DFT results

ordered PbS₀.₅Se₀.₅ [P4/mmm, tetragonal], +1% uniaxial deformation along [001] / WC (remark: without LO-TO splitting) / ω_max(Γ) 106 1/cm
LaFe3Sn2 [P6/mmm], +1.6% biaxial strain in the (0001) plane / MACE-MPA-0 (machine-learned potential) / cell volume per atom 19.6 A^3/atom
PtNi₃GeSi₃ [Pm, monoclinic], +1.2% isotropic strain within the (010) plane / DFT-PBEsol / cell volume per atom 13.1 A^3/atom
ordered W₀.₅Mo₀.₅Se₂, sheet / DFT-r2SCAN / lowest zone-center optical phonon frequency (negative if imaginary) 104.0 1/cm
InGaSSe, sheet / DFT-HSE06 / calculated bandgap energy 2.21 eV
calcium telluride (CaTe) [P6₃/mmc, hexagonal] / PET-OMat-S (machine-learned potential) (remark: without LO-TO splitting) / ω_max(Γ) 240 1/cm
PdPt₂Ni [Pmmm, orthorhombic] / DFT-PBE / mass density 15.93 g cm⁻³ / average distance from each atom to its closest neighbor 2.686 Å / length of lattice vector a 2.748 Å / b 3.808 Å / cell length c 5.534 Å / mean bond length between the Pd site and its 12 nearest neighbours 2.756 Å
SnSi₅ [P2₁/m, monoclinic], (001) plane strained biaxially by +2%, remaining dimensions unchanged / WC (remark: doubtful: the gap is so narrow that the bands may be inverted) / average electron effective mass 0.32 m0
Cs₂N₂O₃S₃ [Pm, monoclinic] / RPBE (remark: doubtful: it includes the strain energy of another functional's geometry) / ΔH_f -0.36 eV atom⁻¹
Pb3Hg2Se5 [C2/m] / DFT-PBEsol / ΔH_f -0.34 eV atom⁻¹
Te₂SiO₆ [P2₁/c, monoclinic] / SevenNet-l3i5 (machine-learned potential) (remark: without LO-TO splitting) / ω_max(Γ) 766 1/cm
Sc₂ZnSnO₆ [P6̄m2, hexagonal] / DFT-PBEsol / ΔH_f -2.44 eV atom⁻¹
ordered W₀.₅Mo₀.₅O₃ [P4/mmm, tetragonal] / DFT-PBEsol / cell volume per atom 13.6 A^3/atom
Mo3ReS6Se2 [Cm], +3% shear strain between [100] and [010] / GFN1-xTB (tight binding) / D(E) averaged from about 0.4 eV below to about 0.4 eV above E_F 0.237 states/eV per atom
SnGe₂O₆ [C2, monoclinic], ordering with P1 symmetry, 33% of pairs unlike / DFT-HSE06 / calculated bandgap energy 4.33 eV
TiIr₃O₈ [Cmmm, orthorhombic], +1% uniaxial deformation along [001] / DFT-PBE / D(E) averaged from about 0.4 eV below to about 0.4 eV above E_F 0.414 states/eV per atom / strain energy 1.217 meV per atom / stress along the uniaxial loading direction (positive for tension) 3.595 GPa
ordered In₀.₅Ga₀.₅P [Pmn2₁, orthorhombic], -1.5% isotropic strain within the (001) plane / DFT-r2SCAN / lowest zone-center optical phonon frequency (negative if imaginary) 63.59 1/cm / mean high-frequency relative permittivity 9.535 / orientationally averaged refractive index in the long-wavelength limit 3.088
PtPdSi₂ [Pmn2₁, orthorhombic], -1% isotropic strain within the (001) plane / BLYP / D(E) averaged from about 0.2 eV below to about 0.2 eV above E_F 0.284 states/eV per atom
MgGeSb2 [R3m] / DFT (LDA) / cell volume per atom 30.9 A^3/atom
scandium aluminate (ScAlO₃) [Cm, monoclinic] / MACE-MPA-0 (machine-learned potential) / cell volume per atom 11.4 A^3/atom; vs measured: ScAlO3 (Pnma): volume 9.30 Å³/atom (diffraction)
w-boron nitride [P6₃mc, hexagonal] / rev-vdW-DF2 / Voigt–Reuss–Hill shear modulus 385.8 GPa / VRH Young's modulus 863.7 GPa / energy difference ΔE with respect to the Fmm2 phase 11.63 meV per atom; vs measured: BN (cubic, F-43m): shear modulus 405 GPa (polycrystal, 298 K); BN (α, P63/mmc): Young's modulus 33.73 GPa (ceramic, 298 K, hot-pressed, perpendicular to pressing direction)
ordered Hg₀.₅Zn₀.₅Te [R3̄m, rhombohedral] / CHGNet 0.3.0 (machine-learned potential) / cell volume per atom 26.8 A^3/atom
PtNi [P4/nmm, tetragonal], using the RuNi cell parameters / DFT-r2SCAN / net magnetization 0.49 μ_B/atom; vs measured: unstrained Ni0.5Pt0.5 (alloy, Fm-3m): saturation moment per atom 0.22 μB (average moment per atom)
B₄PN₃ [P4̄3m, cubic] / MACE-MPA-0 (machine-learned potential) / lowest zone-center optical phonon frequency (negative if imaginary) 367.2 1/cm
scheelite-type zirconium orthosilicate / DFT-PBEsol / m_h* (harmonic average over directions) 1.471 m0
HfSi₃O₈ [C2/m, monoclinic] / MACE-MPA-0+D3(BJ) (machine-learned potential) / cell volume per atom 8.9 A^3/atom
Al₃NPAs [P3m1, trigonal], -1.2% uniaxial deformation along [0001] / DFT-PBEsol (remark: doubtful: the k-mesh, or the interpolation on it, may be too coarse) / average distance from each atom to its closest neighbor 2.143 Å / minimum first-shell coordination distance d_min of P 2.290 Å / distance from P to its farthest first-shell neighbor 2.334 Å
In2AlP2As [P3m1], +3% biaxial strain in the (0001) plane, other dimensions held / PW91 / calculated bandgap energy 0.41 eV
Sn₃Sb₄ [P6₃/m, hexagonal] / DFT-PBE / ΔH_f 0.18 eV atom⁻¹
Sc₃CoB₂C₂ [Imm2, orthorhombic] / PET-OMat-S (machine-learned potential) / lowest zone-center optical phonon frequency (negative if imaginary) 183.2 1/cm
HfCoNiSi₂ [I4̄m2, tetragonal] / PW91 (remark: doubtful: it includes the strain energy of another functional's geometry) / ΔH_f -0.70 eV atom⁻¹
LiCrRu₂ [Fm3̄m, cubic], -1% isotropic strain within the (001) plane / DFT-PBE / mass density 8.850 g cm⁻³ / average distance from each atom to its closest neighbor 2.515 Å / minimum first-shell coordination distance d_min of Cr 2.515 Å / distance from Cr to its farthest first-shell neighbor 2.515 Å / strain perpendicular to the (001) plane 1.129 %